{"compound": "ordered MgZr0.5Ti0.5O3", "space_group": "Fm-3m", "method": "PBE", "volume per atom [Å³ per atom]": 12.5}
{"compound": "Pb2GaVO6", "space_group": "P4/mmm", "system": "at 12 GPa", "method": "PBEsol", "remark": "doubtful: the k-mesh, or the interpolation on it, may be too coarse", "average DOS within approximately ±0.2 eV of the Fermi level [states/eV per atom]": 0.076}
{"compound": "ordered PbS0.5Se0.5", "system": "nanosheet, uniaxial Δa/a_0 = +2%, with a the shortest lattice vector", "method": "PBEsol", "remark": "doubtful", "electron affinity [eV]": 3.32}
{"compound": "PbNi2O3", "space_group": "Cmmm", "method": "LDA", "average DOS within approximately ±0.2 eV of the Fermi level [states/eV per atom]": 0.817, "maximum local spin moment [μB]": 0.000}
{"compound": "LiB", "space_group": "P63/mmc", "system": "+2.25% [0001]/[1-100] shear strain", "method": "PBE", "average DOS within approximately ±0.2 eV of the Fermi level [states/eV per atom]": 0.141, "E_strained − E_unstrained [meV/atom]": 0.129, "shear stress [GPa]": 0.159}
{"compound": "ordered Sn0.5Si2Ge1.5C", "space_group": "Cm", "method": "PBE", "volume per atom [Å³ per atom]": 17.4}
{"compound": "Ru3Zr2N5", "space_group": "R-3m", "method": "LDA", "average DOS within approximately ±0.2 eV of the Fermi level [states/eV per atom]": 0.386}
{"compound": "hexagonal GaS", "system": "biaxial ε_∥ = +1.5%, (0001) plane", "method": "PBEsol+D3(BJ)", "remark": "without LO-TO splitting", "highest Γ-point phonon frequency [cm-1]": 368, "experiment": "unstrained GaS (β, P63/mmc): highest zone-centre phonon 360.7 cm⁻¹ (298 K, A1g mode, Raman)"}
{"compound": "WReSe4", "space_group": "P-6m2", "method": "rev-vdW-DF2", "average DOS within approximately ±0.2 eV of the Fermi level [states/eV per atom]": 0.580, "spin polarization near E_F [%]": 12.77, "maximum local spin moment [μB]": 0.364}
{"compound": "Bi2Al4O9", "space_group": "Pbam", "method": "LAK", "electron effective mass m* [m0]": 0.58}
{"compound": "merenskyite (PdTe2)", "system": "biaxial ε_∥ = +0.8%, (0001) plane", "method": "PBEsol", "volume per atom [Å³ per atom]": 24.0, "experiment": "unstrained PdTe2 (P-3m1): volume 23.90 Å³/atom (113 K, diffraction)"}
{"compound": "HfNbC2", "space_group": "P4/mmm", "method": "PET-MAD-S 1.6 (machine-learned potential)", "bulk modulus [GPa]": 252}
{"compound": "Ag5Hg", "space_group": "P3m1", "method": "PBEsol", "remark": "doubtful: it includes the strain energy of another functional's geometry", "enthalpy of formation [eV per atom]": 0.05}
{"compound": "TiMoN2", "space_group": "P63/mmc", "system": "at 4 GPa", "method": "SevenNet-l3i5 (machine-learned potential)", "lowest q = 0 optical phonon frequency ν_opt (minus sign if imaginary) [cm-1]": -153.1}
{"compound": "La3Y3TaNbO14", "space_group": "P1", "method": "PBEsol", "lattice parameter a [Å]": 6.500, "b [Å]": 6.520, "c-axis lattice parameter [Å]": 7.605, "mass per unit volume [g/cm^3]": 6.497, "average nearest-neighbor distance ⟨d_NN⟩ [Å]": 2.098}
{"compound": "ordered Al0.5Ga0.5N", "space_group": "P3m1", "method": "r²SCAN+rVV10", "volume per atom [Å³ per atom]": 10.9}